First-principles data

formula; space group; functional; ε_s; lab value
BiCa4PO; I4mm, No. 107; r2SCAN; 20.5; -
ThOS; P4/nmm; r2SCAN; 24.7; -
Mn2Ca11N10; Cm, No. 8; r2SCAN and HSE06; 18.7; -
BeAlSiO4(OH); P21/c; r2SCAN; 6.5; static permittivity = 6.64 (a mean over directions, by parallel-plate capacitance, on a single crystal)
RuAgF6; R-3, No. 148; r2SCAN and HSE06; 5.2; -
PtAg2F8; C2/m, No. 12; r2SCAN and HSE06; 6.8; -
delafossite AgLuO2; -; r2SCAN; 10.3; -
SrAg2ZnF8; P-1; r2SCAN and HSE06; 7.9; -
ZnCrRhO4; Imma; r2SCAN+U and HSE06; 9.3; -
InMgAgSe3; Cm, No. 8; r2SCAN and r2SCAN+rVV10; 9.1; -
SnSr2O4; P4_2/ncm, No. 138; r2SCAN; 14.4; -
NaCaAlF6; P321; r2SCAN; 5.8; -